First-principles data

* Ag6Al2Ca [P4/mmm]: r2SCAN net magnetic moment 0.00 μB per atom
* Hf5Pt [P4/mmm]: r2SCAN+rVV10 volume 20.6 Å³ per atom
* Ni8CoRh15O32 [Cm]: r2SCAN+U calculated band gap 0.00 eV
* W3B2 [Fddd], (001) surface, slab: large: RPBE adsorption energy of O by RPBE -0.97 eV
* Sc6Mg2C [Fm-3m], (331) surface: PBEsol work function 3.60 eV
* Cd4TeSe3 [P-43m], interstitial B: r2SCAN+rVV10 binding energy of one added B atom -3.66 eV, volume that one added B atom takes up 17.4 Å³, change of the cell's net moment with one B atom added 0.99 μB
* Li3Mg5PbBi3 [R3m]: r2SCAN bulk modulus 36 GPa
* B2 GaRu (211): r2SCAN+rVV10 surface energy 2.51 J/m²
* Al4MnPt2 [R-3m]: r2SCAN+rVV10 density 8.59 g/cm³, energy above competing phases -19 meV/atom, cohesive energy 5.25 eV/atom, states at Fermi level 0.24 per eV per atom
* Mo2Te3Se [P-6m2]: r2SCAN+rVV10 formation energy -0.40 eV per atom
* MoNb3 (112) [P4/mmm]: r2SCAN work function 3.74 eV
* LaOSbZn (103) [P4/nmm]: r2SCAN (remark: may be polar) surface energy 0.72 J/m²
* InSb2Se (110) [P4/mmm]: r2SCAN+rVV10 work function 4.36 eV
* Ge3Lu8MnO20 [P1]: r2SCAN density 7.76 g/cm³, energy above competing phases 61 meV/atom, cohesive energy 6.43 eV/atom
* AsHgRb (11-24) [P63/mmc]: r2SCAN+rVV10 ionization potential 3.66 eV
* Ca2Ir2O7 [Fd-3m], (111) surface: r2SCAN+rVV10 surface energy 1.50 J/m²
* Se4V5 (210) [I4/m]: PBEsol (remark: perhaps lowered by a distortion) surface energy 0.79 J/m²
* Ca2In [P63/mmc]: r2SCAN shear modulus 14 GPa, Young's modulus 37 GPa
* K3NbTe4 [I-43m]: r2SCAN+rVV10 density 3.96 g/cm³, energy above competing phases 20 meV/atom, cohesive energy 3.38 eV/atom
* Ag12Zn11AuIn12Se36 [Cm]: r2SCAN+rVV10 shear modulus 17 GPa, Young's modulus 45 GPa
* BaCuS3Sc [Cmcm]: HSE06 calculated least direct gap 1.98 eV, calculated band gap with spin-orbit coupling 1.74 eV [experiment: optical gap 2.06 eV (at an unstated temperature, by diffuse reflectance, on a powder), band gap 2.06 eV (powder, diffuse reflection spectroscopy)]
* InN4PZn2 [Pc]: r2SCAN+rVV10 net magnetic moment 0.00 μB per atom
* Br6GdRb3 [C2]: r2SCAN (remark: the magnetic order is undecided) net magnetic moment 0.70 μB per atom
* Nd2(C4H4O4)2(C2O4)·2H2O [P-1]: r2SCAN+rVV10 shear modulus 15 GPa, Young's modulus 39 GPa
* BSe3Y4 (201) [Cmmm]: r2SCAN (remark: on (201), next to B and Y) barrier to splitting adsorbed N2 in r2SCAN 0.11 eV, energy of N2's fragments side by side in r2SCAN -3.91 eV
* CsDyS2 [R-3m]: HSE06 (remark: 4f levels left out) calculated least direct gap 3.61 eV, calculated band gap with spin-orbit coupling 2.93 eV
* CoMn2S8Ti2 [C2/m]: r2SCAN bulk modulus 63 GPa
* SrSiO3 [Pm-3m], ion: O, by: vacancy, directions: 3: a search for hops corrected in HSE06 (with a learned potential, which alone relaxed some or all structures) (remark: here with no correction for the supercell's size) migration barrier for O by vacancies in all three directions, by HSE06 0.06 eV
* CuPt-ordered AlAs2Ga, temperature: 300, doping: 20: scattering in proportion to the density of states in r2SCAN with spin-orbit coupling Seebeck coefficient with 10²⁰ electrons per cm³ at 300 K, with scattering in proportion to the density of states 54 μV/K, Seebeck coefficient with 10²⁰ holes per cm³ at 300 K, with scattering in proportion to the density of states 63 μV/K
* Ru3Ta [Pm-3m], gold dissolved at low concentration: r2SCAN heat of solution of Au -0.08 eV, heat of solution of Au at saturation -0.08 eV, change of volume by one atom of Au 2.7 Å³
* CdZn2O3 [Cc]: r2SCAN+rVV10 density 6.21 g/cm³, energy above competing phases 57 meV/atom, cohesive energy 3.70 eV/atom
* CdCu2S2Se2Sn (100) [C2]: r2SCAN+rVV10 semilocal electron affinity 4.82 eV, semilocal ionisation energy 4.94 eV